Simulation summary

- Cr$_{4}$InCuS$_{8}$ (No. 216): DFT-r2SCAN lattice constant a 10.10 Å [expt.: a = 10.06 Å (A-site ordered cubic spinel, 300 K, synchrotron powder XRD)]
- (101)-oriented Cu$_{5}$AgPt$_{4}$ surface (No. 123), slab thickness = 8.1 Å: DFT-r2SCAN mean distance to the nearest neighbour 2.551 Å, distance between the film's outermost nuclei 7.426 Å, shortest distance between two atoms 2.448 Å